Ta2Mo2O11 (R-3m): theory against experiment

Lattice constant a: calculated: PBE+D3(BJ) 5.672 Å | lab: 5.625 Å (296 K, powder X-ray diffraction); 5.627 Å (single crystal, X-ray diffraction)
Lattice constant c: calculated: PBE+D3(BJ) 25.36 Å | lab: 25.151 Å (296 K, powder X-ray diffraction)